Computed values

## Cr2W10N13 (No. 127)
r2SCAN results
site magnetic moment (max.): 1.99 Bohr magnetons
magnetisation μ0M: 0.00 T
absolute spin polarisation at the Fermi level: 0.00 %
energy gain of the FM state over the most stable alternative spin configuration: -24 meV per magnetic atom

## La16RuBi11Te4 (No. 139)
r2SCAN+rVV10 results
remark: the magnetic order is undecided
site magnetic moment (max.): 0.07 Bohr magnetons
magnetisation μ0M: 0.01 T
absolute spin polarisation at the Fermi level: 27 %

## Ni5Pd (Cmmm)
r2SCAN results
site magnetic moment (max.): 0.86 Bohr magnetons
magnetisation μ0M: 0.71 T
absolute spin polarisation at the Fermi level: 77 %
energy gain of the FM state over the most stable alternative spin configuration: 82 meV per magnetic atom

## 1T-NbTe2 (P-3m1)
r2SCAN+rVV10 results
remark: the magnetic order is undecided
site magnetic moment (max.): 0.21 Bohr magnetons
magnetisation μ0M: 0.00 T
absolute spin polarisation at the Fermi level: 0.00 %
energy gain of the FM state over the most stable alternative spin configuration: -2 meV per magnetic atom

## KHf12B16Bi7 (No. 160)
r2SCAN+rVV10 results
remark: the magnetic order is undecided
site magnetic moment (max.): 0.08 Bohr magnetons
magnetisation μ0M: 0.02 T
absolute spin polarisation at the Fermi level: 2 %

## V2GeAs3 (No. 12)
r2SCAN results
remark: the magnetic order is undecided
site magnetic moment (max.): 0.50 Bohr magnetons
magnetisation μ0M: 0.00 T
absolute spin polarisation at the Fermi level: 0.00 %
energy gain of the FM state over the most stable alternative spin configuration: -2 meV per magnetic atom

## Sc3ZrCo2Ga2 (No. 224)
r2SCAN results
site magnetic moment (max.): 1.74 Bohr magnetons
magnetisation μ0M: 0.18 T
absolute spin polarisation at the Fermi level: 19 %
energy gain of the FM state over the most stable alternative spin configuration: 32 meV per magnetic atom

## MnFeCoSi (No. 216)
r2SCAN results
site magnetic moment (max.): 2.82 Bohr magnetons
magnetisation μ0M: 1.08 T
absolute spin polarisation at the Fermi level: 98 %
energy gain of the FM state over the most stable alternative spin configuration: 59 meV per magnetic atom
experimental value: ordered moment 2.22 μB (polycrystal, for Mn, 295 K, XMCD sum rules), saturation moment per atom 1.025 μB (5 K, SQUID magnetometry)

## Ba10RuO11 (No. 71)
r2SCAN results
site magnetic moment (max.): 1.01 Bohr magnetons
magnetisation μ0M: 0.00 T
energy gain of the FM state over the most stable alternative spin configuration: -76 meV per magnetic atom

## TlAg16Ga7B8O32 (No. 82)
r2SCANh results
site magnetic moment (max.): 0.43 Bohr magnetons
magnetisation μ0M: 0.00 T

## Mo20FeSi42 (No. 3)
r2SCAN results
remark: the magnetic order is undecided
site magnetic moment (max.): 1.94 Bohr magnetons
magnetisation μ0M: 0.03 T
energy gain of the FM state over the most stable alternative spin configuration: 0.0 meV per magnetic atom

## PaCu2As2 (No. 12)
r2SCAN+rVV10 results
site magnetic moment (max.): 0.79 Bohr magnetons
magnetisation μ0M: 0.12 T
absolute spin polarisation at the Fermi level: 90 %
energy gain of the FM state over the most stable alternative spin configuration: 7 meV per magnetic atom